Simulation summary

According to PET-OMat-S (machine-learned potential), ZrGa<sub>2</sub>BaO<sub>6</sub> (space group P4/mmm) has an elastic tensor component C<sub>44</sub> of 90.78 GPa, a Poisson's ratio from the Hill-averaged bulk and shear moduli of 0.272, a longitudinal wave velocity of the polycrystalline aggregate of 6.567 km s⁻¹, a transverse wave speed c<sub>T</sub> in a polycrystalline solid of 3.675 km s⁻¹ and a θ<sub>D</sub> from elastic constants of 535.6 K.
At the PBE0@PBE level, MgZnO2 (space group P3m1) (-3% biaxial strain in the (10-10) plane, other dimensions held) shows a calculated smallest direct gap of 5.309 eV. Experiment gives MgZnO2 (alloy, P63mc) a band gap of 4.5 eV (film).
At the HSE06@PBE level, thortveitite-type YPS shows a calculated energy band gap of 6.69 eV.
At the r²SCAN level, Ti<sub>2</sub>ZrHfO<sub>8</sub> (space group Cm) (-3% uniaxial strain along [010]) shows an E<sub>strain</sub> of 8.062 meV atom⁻¹ and an axial stress under uniaxial loading (tensile positive) of -6.313 GPa.
At the GGA-PBEsol level, TlErSe<sub>2</sub> (space group R-3m) shows a Fermi velocity averaged over the Fermi surface of 0.911 10⁵ m/s and a maximum local spin moment of 2.688 μ_B.
At the EAM (force field) level, Co<sub>5</sub>Fe<sub>2</sub> (space group I4/mmm) shows an elastic tensor component C<sub>44</sub> of 97.56 GPa, a Poisson's ratio from the Hill-averaged bulk and shear moduli of 0.357, a longitudinal wave velocity of the polycrystalline aggregate of 5.112 km s⁻¹, a transverse wave speed c<sub>T</sub> in a polycrystalline solid of 2.409 km s⁻¹ and a θ<sub>D</sub> from elastic constants of 359.8 K.
At the GGA-PBEsol level, GeSi<sub>2</sub>N<sub>4</sub> (space group Imma) shows a longest Ge–X distance (X = first-shell neighbor) of 1.978 Å.
According to LDA, ordered Zr<sub>0.25</sub>Hf<sub>0.75</sub>O<sub>2</sub> (space group C222) has a calculated smallest direct gap of 4.116 eV.
According to r2SCAN+D3(BJ), Bi<sub>2</sub>Y<sub>2</sub>PCl (space group P3m1) has a heat of formation of -0.87 eV per atom.
At the rigid-ion Morse (force field) level, SnTiSr<sub>2</sub>O<sub>6</sub> (space group I4/m) (+1% uniaxial strain along [110]) (remark: doubtful) shows an E<sub>strain</sub> of 0.768 meV atom⁻¹ and an axial stress under uniaxial loading (tensile positive) of 1.904 GPa.
According to GGA-PBEsol, AlGaInSb<sub>3</sub> (space group P3m1) has a volume per atom of 30.8 Å³ per atom.
According to GLLB-SC, NaInO<sub>2</sub> (sodium indate) (space group R-3m) (+2.4% biaxial strain in the (0001) plane, other dimensions held) (remark: doubtful) has a directionally averaged hole effective mass (harmonic mean) of 2.355 m₀.